Computed values

Compound & Space group & System & Method & Mean atomic volume [A^3/atom] & experimental value \\
\hline
Heusler TiCu2In & - & - & PET-OMAD-S (machine-learned potential) & 14.6 & volume 15.05 Å³/atom (diffraction) \\
SnSi5 & I-4m2 & under biaxial strain of -1.5% in the (001) plane & PET-MAD-S 1.6 (machine-learned potential) & 21.9 & - \\
Cd2STe & R-3m & - & r2SCAN meta-GGA & 24.2 & - \\
cuprite Cu2O & - & under biaxial strain of -1.5% in the (001) plane & SCAN & 12.7 & unstrained Cu2O (Pn-3m): volume 12.97 Å³/atom (diffraction) \\
bcc Sn & Im-3m & - & PET-OMat-S (machine-learned potential) & 27.7 & Sn (I41/amd): volume 27.06 Å³/atom (298 K, diffraction) \\
Ca3Ga3SnGe2H3 & R3 & - & PET-OMAD-S (machine-learned potential) & 17.8 & - \\
HfScCo4Si4 & Cmmm & - & DFT-LDA & 12.7 & - \\
zinc blende InSb & F-43m & - & DFT (PBEsol) & 34.7 & volume 34.12 Å³/atom (diffraction) \\
rock salt CaTe & - & at 0.5 GPa & SevenNet-0+D3(BJ) (machine-learned potential) & 31.0 & CaTe (Fm-3m) at ambient pressure: volume 31.93 Å³/atom (diffraction) \\
TiVRu2 & Fm-3m & - & PET-OMAD-S (machine-learned potential) & 13.6 & - \\
TaVN & P4/nmm & - & DFT (PBEsol) & 11.4 & - \\
CsCl-type LiAg & - & - & WC & 15.2 & volume 15.90 Å³/atom (diffraction) \\
fluorite-type PtSn2 & - & - & DFT (PBEsol) & 22.4 & volume 22.25 Å³/atom (diffraction) \\
LiRhAl2 & Fm-3m & - & vdW-DF-cx & 13.8 & volume 13.35 Å³/atom (diffraction) \\
Ba2NCl & R-3m & - & DFT (PBEsol) & 26.7 & - \\
hexagonal CdS & - & at 2 GPa & DFT (PBEsol) & 24.1 & CdS (P63mc) at ambient pressure: volume 25.12 Å³/atom (diffraction) \\
AlH3 & R-3c & at 10 GPa & DFT (PBEsol) & 6.7 & AlH3 (Pnnm) at ambient pressure: volume 9.52 Å³/atom (293 K, diffraction) \\
TiTaMo2 & Fm-3m & - & EAM (force field) & 16.5 & - \\
HfSiC2 & R3m & - & DFT (PBE) & 13.2 & - \\
NiAs-type NiTe & P63/mmc & - & DFT-LDA & 17.3 & volume 18.15 Å³/atom (diffraction) \\
Ti2MoRu & P4/mmm & - & DFT (PBE) & 15.3 & - \\
Ir2GeSi & Fm-3m & - & DFT (PBEsol) & 13.8 & - \\
CoAl & P213 & - & EAM (force field) & 14.0 & - \\
nickeline (NiAs) & P63/mmc & under biaxial strain of +1% in the (11-20) plane & DFT (PBEsol) & 14.0 & unstrained NiAs (P63/mmc): volume 14.07 Å³/atom (diffraction) \\